Simulation summary

## InBF4 (space group F-43m)
r²SCAN results
volume: 16.5 A^3/atom
lab value: InBF4 (Pnma): volume 16.09 Å³/atom (diffraction)

## BaCaIrH5 (space group P4/nmm)
r²SCAN results
volume: 13.7 A^3/atom

## LiFeRuO4 (space group Imma)
r²SCAN results
volume: 10.3 A^3/atom

## KLiNd2Mo4O16 (space group C2/c)
r²SCAN+rVV10 results
volume: 13.5 A^3/atom
lab value: volume 13.83 Å³/atom (diffraction)

## CsLa2CuSe6 (space group C2/m)
r²SCAN results
volume: 30.3 A^3/atom

## Cs2Te (space group P63/mmc)
r²SCAN results
volume: 48.9 A^3/atom

## spinel ZnCr2S4
GGA-PBE results
volume: 17.9 A^3/atom
lab value: volume 17.78 Å³/atom (diffraction)

## Ca2Pd9B6 (space group P6/mmm)
r²SCAN results
volume: 14.5 A^3/atom

## Rb2CuBeCl6 (space group Pc)
r²SCAN+rVV10 results
volume: 25.6 A^3/atom

## GdTh2SbAs2 (space group P63/mmc)
r²SCAN+rVV10 results
volume: 28.1 A^3/atom

## TiNiGa (space group P63/mmc)
r²SCAN results
volume: 13.7 A^3/atom
lab value: TiNiGa (P-62m): volume 14.08 Å³/atom (diffraction)

## TlFe2Se2 (space group C2/m)
r²SCAN+rVV10 results
volume: 21.0 A^3/atom